rev-vdW-DF2 gives BN [P-6m2] a Voigt–Reuss–Hill shear modulus of 96.27 GPa, a Young's modulus E in the Hill approximation of 234.9 GPa, a c$_{11}$ of 889.2 GPa, a c$_{12}$ of 201.3 GPa and a c$_{13}$ of -0.52 GPa. In the lab, BN (cubic, F-43m) shows a shear modulus of 409 GPa (isotropic average). In the lab, BN (h-BN, P63/mmc) shows a Young's modulus of 84 GPa (ceramic, 298 K).
PET-OMat-S (machine-learned potential) gives D023 titanium trialuminide a Voigt–Reuss–Hill shear modulus of 70.87 GPa, a Young's modulus E in the Hill approximation of 172.1 GPa, a c$_{11}$ of 181.9 GPa, a c$_{12}$ of 66.28 GPa, a c$_{13}$ of 56.64 GPa and a c$_{33}$ of 180.4 GPa. Measurements on TiAl3 (tI8, I4/mmm) find a shear modulus of 93 GPa (polycrystal, average of single-crystal constants) and a Young's modulus of 215.7 GPa (polycrystal, average of single-crystal constants).
PET-OMat-S (machine-learned potential) gives Co$_4$HfTaSi$_4$ [Cmmm] a Voigt–Reuss–Hill shear modulus of 93.94 GPa, a Young's modulus E in the Hill approximation of 242.7 GPa, a ν (Hill average) of 0.292, a longitudinal wave speed c$_L$ in a polycrystal of 5.961 km s⁻¹, a S-wave velocity of the polycrystalline material of 3.231 km s⁻¹ and a Debye temperature from elastic constants of 455.8 K.
MACE-MPA-0 (machine-learned potential) predicts that Hf$_4$C$_3$N [Pm$\bar{3}$m] has a Voigt–Reuss–Hill shear modulus of 216.2 GPa, a Young's modulus E in the Hill approximation of 524.4 GPa, a c$_{11}$ of 609.8 GPa, a c$_{12}$ of 151.7 GPa, a c$_{44}$ of 207.9 GPa and a ν (Hill average) of 0.213.
SevenNet-l3i5 (machine-learned potential) predicts that BiInGa$_2$O$_6$ [R$\bar{3}$] (R$\bar{3}$ ordering, 100% unlike pairs) has a Voigt–Reuss–Hill shear modulus of 52.45 GPa, a Young's modulus E in the Hill approximation of 140.7 GPa, a largest normal-mode wavenumber at the simulation cell's Brillouin-zone center of 578.6 cm^-1, a total energy with respect to the R3-ordered phase of 7.258 meV per atom, a ν (Hill average) of 0.341 and a longitudinal wave speed c$_L$ in a polycrystal of 5.383 km s⁻¹.
PET-OMat-S (machine-learned potential) gives Ni$_{12}$LiAl$_3$ [P4/mmm] a Voigt–Reuss–Hill shear modulus of 74.70 GPa, a Young's modulus E in the Hill approximation of 195.6 GPa, a c$_{11}$ of 224.8 GPa, a c$_{12}$ of 144.5 GPa, a c$_{13}$ of 147.0 GPa and a c$_{33}$ of 213.5 GPa.
PET-OMat-S (machine-learned potential) predicts that Ni$_2$ZnCu [Fm$\bar{3}$m] has a Voigt–Reuss–Hill shear modulus of 49.19 GPa, a Young's modulus E in the Hill approximation of 133.9 GPa, a c$_{11}$ of 174.6 GPa, a c$_{12}$ of 154.4 GPa, a c$_{44}$ of 119.9 GPa and a ν (Hill average) of 0.361.
rev-vdW-DF2 predicts that GeH (germanium monohydride) [P$\bar{3}$m1] (at the lattice parameters of SiH) has a Voigt–Reuss–Hill shear modulus of 19.30 GPa, a Young's modulus E in the Hill approximation of 47.50 GPa, a c$_{11}$ of 122.1 GPa, a c$_{12}$ of 40.79 GPa, a c$_{13}$ of 11.11 GPa and a c$_{33}$ of 16.20 GPa.
PET-OMat-S (machine-learned potential) predicts that Mg2AuIn [Pmm2] has a Voigt–Reuss–Hill shear modulus of 13.87 GPa, a Young's modulus E in the Hill approximation of 38.31 GPa, a ν (Hill average) of 0.381, a longitudinal wave speed c$_L$ in a polycrystal of 3.185 km s⁻¹, a S-wave velocity of the polycrystalline material of 1.395 km s⁻¹ and a Debye temperature from elastic constants of 170.0 K.
PBEsol gives SnO2 [Pbca] a Voigt–Reuss–Hill shear modulus of 72.23 GPa, a Young's modulus E in the Hill approximation of 189.3 GPa, a ν (Hill average) of 0.310, a longitudinal wave speed c$_L$ in a polycrystal of 6.331 km s⁻¹ and a S-wave velocity of the polycrystalline material of 3.320 km s⁻¹. When SnO2 (P42/mnm) is measured, the shear modulus is 98 GPa (polycrystal, 293 K), the Young's modulus is 262 GPa (single crystal, Voigt-Reuss-Hill average of ultrasonic elastic constants), the Poisson's ratio is 0.29 (single crystal, Voigt-Reuss-Hill average of ultrasonic elastic constants) and the transverse speed of sound is 3.809 km/s (single crystal, Voigt-Reuss-Hill average of ultrasonic elastic constants). When SnO2 (cassiterite, P42/mnm) is measured, the longitudinal speed of sound is 6.95 km/s.
PET-OMAD-S (machine-learned potential) predicts that Al$_2$NP [P3m1] has a Voigt–Reuss–Hill shear modulus of 45.11 GPa, a Young's modulus E in the Hill approximation of 119.6 GPa, a c$_{11}$ of 166.2 GPa, a c$_{12}$ of 78.71 GPa, a c$_{13}$ of 79.15 GPa and a c$_{33}$ of 232.5 GPa.
PET-OMat-S+D3(BJ) (machine-learned potential) predicts that HfOS (hafnium oxysulfide) [P2$_1$3] has a Voigt–Reuss–Hill shear modulus of 58.06 GPa, a Young's modulus E in the Hill approximation of 153.9 GPa, a c$_{11}$ of 220.6 GPa, a c$_{12}$ of 109.6 GPa, a c$_{44}$ of 59.83 GPa and a ν (Hill average) of 0.325.
MACE-MPA-0 (machine-learned potential) gives AlCNi$_3$ [Pm$\bar{3}$m] (at the lattice parameters of MgCNi$_3$) a Voigt–Reuss–Hill shear modulus of 61.65 GPa, a Young's modulus E in the Hill approximation of 164.3 GPa, a c$_{11}$ of 292.2 GPa, a c$_{12}$ of 98.80 GPa and a c$_{44}$ of 45.24 GPa.
CHGNet 0.3.0 (machine-learned potential) predicts that Sr$_3$HfSn$_2$O$_9$ [P4/mmm] has a Voigt–Reuss–Hill shear modulus of 72.14 GPa, a Young's modulus E in the Hill approximation of 187.8 GPa, a c$_{11}$ of 285.9 GPa, a c$_{12}$ of 88.76 GPa, a c$_{13}$ of 94.51 GPa and a c$_{33}$ of 291.0 GPa.
PBE gives NaLi$_2$F$_3$ [I4/mmm] a Voigt–Reuss–Hill shear modulus of 32.24 GPa, a Young's modulus E in the Hill approximation of 81.05 GPa, a c$_{11}$ of 102.8 GPa, a c$_{12}$ of 27.89 GPa and a c$_{13}$ of 33.52 GPa.
r2SCAN+rVV10 gives orthorhombic germanium monosulfide a Voigt–Reuss–Hill shear modulus of 22.94 GPa, a Young's modulus E in the Hill approximation of 54.81 GPa and a ν (Hill average) of 0.194.